Formula & Symmetry & Case & experiment & Theory & Result \\
\hline
Ta3NbC2 & P3m1 & - & - & r²SCAN & volume 13.9 Å³ per atom \\
AlTe & P63/mmc & - & - & HSE & volume 33.9 Å³ per atom \\
Mg2Pt & I4/mcm, tetragonal & - & formation enthalpy = -195.6 kJ/mol, or -0.6758 eV/atom (powder, 298 K, solution calorimetry in tin) & r²SCAN & energy of formation -0.74 eV per atom \\
ScZr4N4 & C2/m, monoclinic & spin-orbit: if heavy & - & linear response in r2SCAN & electron-phonon coupling λ 0.64 \\
Ti4N5 & I4/m, tetragonal & - & - & r2SCAN with the coupling to phonons & Sommerfeld coefficient γ in r2SCAN, with any correction for spin-orbit coupling 9.39 mJ/(mol K²) \\
In4GeSb2Te & I-42m, tetragonal & - & - & r2SCAN+rVV10 & density 5.60 g/cm³; energy above competing phases 6 meV/atom; cohesive energy 3.05 eV/atom \\
La3AlO6 & Cmc2_1, orthorhombic & - & - & HSE & energy of formation -3.47 eV per atom \\
ZrTi2N2 & P-3m1 & (01-13) surface & - & r²SCAN & surface energy 1.80 J/m² \\